Calculations on TiRuIrAl [P4mm] with PBEsol yield an average volume per atom of 13.8 Å3/atom.

Calculations on LaZn [Pm-3m] with SevenNet-l3i5 (machine-learned potential) yield an average volume per atom of 26.6 Å3/atom. Experimentally, LaZn (Pm-3m) has a volume of 26.37 Å³/atom (diffraction).

With PET-MAD-S 1.6 (machine-learned potential), we obtain for Cd5ZnTe6 [C2/m] an average volume per atom of 28.4 Å3/atom.

With LDA, we obtain for InGa3N3As [P3m1] (+2.4% uniaxial strain along [0001]) an average volume per atom of 14.7 Å3/atom.

Calculations on CoNi4Si10 [Immm] (-2% biaxial strain in the (100) plane) with PET-OMat-S (machine-learned potential) yield an average volume per atom of 12.9 Å3/atom.

Calculations on W2MoHfSi5 [Cm] with r2SCAN yield an average volume per atom of 14.6 Å3/atom.

With PBE, we obtain for GaAlSb2 [R3m] an average volume per atom of 30.2 Å3/atom.

Calculations on CdSnO2 [P2_1/m] with PBE+D3(BJ) yield an average volume per atom of 17.2 Å3/atom.

With PET-OMat-S (machine-learned potential), we obtain for FePt2Ni4 [R-3m] (biaxial ε∥ = -1.6%, (0001) plane) an average volume per atom of 12.2 Å3/atom.

With PBE, we obtain for AuHgPb8 [C222] (+1.5% biaxial strain in the (010) plane) an average volume per atom of 31.6 Å3/atom.

With r²SCAN+rVV10, we obtain for ScBiFe2O6 [R3] (remark: not the ground state) an average volume per atom of 11.7 Å3/atom.

With revPBE, we obtain for O3-sodium cobalt oxide (at 20 GPa) an average volume per atom of 8.8 Å3/atom.

With PBEsol, we obtain for Cr2MoCN2 [Amm2] (at 4 GPa) an average volume per atom of 8.5 Å3/atom.

With PBEsol, we obtain for Sc2GaB3N6 [Cm] an average volume per atom of 10.1 Å3/atom.

Calculations on NaTaO3 [Amm2] with SevenNet-l3i5 (machine-learned potential) yield an average volume per atom of 12.7 Å3/atom. In the lab, NaTaO3 (Pnma) shows a volume of 11.74 Å³/atom (diffraction).

With LDA, we obtain for pyrite-type NiS2 [Pa-3] (+2% biaxial strain in the (001) plane) an average volume per atom of 13.9 Å3/atom. As measured, unstrained NiS2 (Pa-3) has a volume of 15.33 Å³/atom (diffraction).